{"formula": "Sn₃GeO₈", "sg": "Immm, orthorhombic", "xc": "GGA-PBEsol", "lattice parameter a [angstrom]": 6.270, "length of lattice vector b [angstrom]": 6.630, "c-axis length [angstrom]": 6.646, "ρ_calc [g cm⁻³]": 6.693, "nearest-neighbor distance averaged over all atoms [angstrom]": 1.969}
{"formula": "HfGeZrTiO₈", "sg": "I4̄, tetragonal", "case": "+2.4% biaxial strain in the (001) plane", "xc": "PET-MAD-S 1.6+D3(BJ) (machine-learned potential)", "mean atomic volume [Å³/atom]": 10.8}
{"formula": "TaSiC₂", "sg": "R3m, rhombohedral", "case": "-1.6% uniaxial strain along [1-100]", "xc": "r2SCAN meta-GGA", "lattice parameter a [angstrom]": 3.168, "c-axis length [angstrom]": 16.64, "ρ_calc [g cm⁻³]": 7.946, "nearest-neighbor distance averaged over all atoms [angstrom]": 1.949, "smallest first-neighbour distance of tantalum [angstrom]": 2.040, "maximum distance from Ta to its first-shell neighbors [angstrom]": 2.177}
{"formula": "Li₂La₂Si₂Ge", "sg": "Cmc2₁, orthorhombic", "xc": "HSE06+D3(BJ)", "computed band-gap energy [eV]": 0.00}
{"formula": "La₂NiSiO₆", "sg": "P4/mmm, tetragonal", "xc": "r2SCAN meta-GGA", "remark": "not the ground state", "net spin moment [μB/atom]": 0.20}
{"formula": "Sn3S4Se2", "sg": "P-3m1", "xc": "PET-OMat-S (machine-learned potential)", "remark": "doubtful: it includes the strain energy of another functional's geometry", "ΔEf [eV/atom]": -0.34}
{"formula": "Hf₄ZrS₂Se₈", "sg": "P3̄m1, trigonal", "case": "at 3 GPa", "xc": "PBE+D3(BJ)", "computed band-gap energy [eV]": 0.00}
{"formula": "β-FeB", "sg": "Pnma, orthorhombic", "case": "-2.25% biaxial strain in the (001) plane, other dimensions held", "xc": "GGA-PBE", "remark": "doubtful", "strain energy per atom [meV per atom]": 18.36}
{"formula": "PbZrO₃", "sg": "Pnma, orthorhombic", "case": "+3% uniaxial strain along [010]", "xc": "HSE06@PBE", "computed band-gap energy [eV]": 3.68}
{"formula": "Zn₂GeSiN₄", "sg": "P2₁, monoclinic", "xc": "GGA-PBEsol", "directional harmonic mean hole mass ⟨1/mh*⟩⁻¹ [m₀]": 0.780}
{"formula": "AgPO₃", "sg": "Fd3̄m, cubic", "xc": "r2SCAN meta-GGA", "remark": "doubtful", "directional harmonic mean hole mass ⟨1/mh*⟩⁻¹ [m₀]": 1.656}
{"formula": "Ga₃InSb₄", "sg": "P4̄3m, cubic", "xc": "revPBE", "remark": "doubtful", "G_VRH [GPa]": 22.69, "E_VRH [GPa]": 57.63, "C11 [GPa]": 64.16, "C12 [GPa]": 30.52, "C44 [GPa]": 27.73, "ν_VRH": 0.270}
{"formula": "CoPtPd", "sg": "P3m1, trigonal", "xc": "EAM (force field)", "lowest zone-center optical phonon frequency (negative if imaginary) [cm-1]": 75.40}
{"formula": "beta-Si₃N₄", "case": "started as P63/m", "xc": "HSE06@PBE", "computed band-gap energy [eV]": 5.78, "measured": "Si3N4 (amorphous): band gap = 5.0 eV (298 K)"}
{"formula": "NaSnNbBiO6", "sg": "F-43m", "xc": "MACE-MPA-0 (machine-learned potential)", "mean atomic volume [Å³/atom]": 15.2}
{"formula": "Ta₂Nb₃P₅", "sg": "Amm2, orthorhombic", "xc": "WC", "remark": "doubtful: it includes the strain energy of another functional's geometry", "ΔEf [eV/atom]": -1.06}
{"formula": "theta-Al₂O₃", "xc": "GGA-PBE", "mean atomic volume [Å³/atom]": 9.7, "measured": "volume = 9.37 Å³/atom (diffraction)"}
{"formula": "WP", "sg": "I4₁md, tetragonal", "case": "+1% uniaxial strain along [100]", "xc": "SevenNet-0 (machine-learned potential)", "mean atomic volume [Å³/atom]": 14.6, "measured": "unstrained WP (Pnma): volume = 14.39 Å³/atom (diffraction)"}
{"formula": "zinc-blende SnGe", "xc": "PET-OMat-S (machine-learned potential)", "empirically estimated Vickers hardness [GPa]": 4.077, "polycrystalline longitudinal elastic wave velocity vl [km s⁻¹]": 3.870, "aggregate shear-wave velocity VS [km s⁻¹]": 2.258, "Debye temperature derived from elastic moduli [K]": 240.0}
{"formula": "AlNbO₄", "sg": "P4̄m2, tetragonal", "case": "at 8 GPa", "xc": "GGA-PBE", "lattice parameter a [angstrom]": 3.371, "c-axis length [angstrom]": 5.099, "ρ_calc [g cm⁻³]": 5.271, "nearest-neighbor distance averaged over all atoms [angstrom]": 1.898, "mean distance d_avg of the 4 nearest atoms from the Al site [angstrom]": 1.896}
{"formula": "Mn₃SnC", "sg": "Pm3̄m, cubic", "case": "+1.2% biaxial strain in the (111) plane", "xc": "GGA-PBEsol", "mean atomic volume [Å³/atom]": 11.5}
{"formula": "MoWO5", "sg": "Amm2", "xc": "CHGNet 0.3.0 (machine-learned potential)", "lowest zone-center optical phonon frequency (negative if imaginary) [cm-1]": -65.13}
{"formula": "VSnSe₄", "sg": "P3̄m1, trigonal", "xc": "r2SCAN+rVV10", "remark": "doubtful: it includes the strain energy of another functional's geometry", "ΔEf [eV/atom]": -0.58}
{"formula": "Hf₂SnPtS₈", "sg": "P2/m, monoclinic", "case": "-2.4% uniaxial strain along [100]", "xc": "PBE+D3(BJ)", "computed band-gap energy [eV]": 0.67}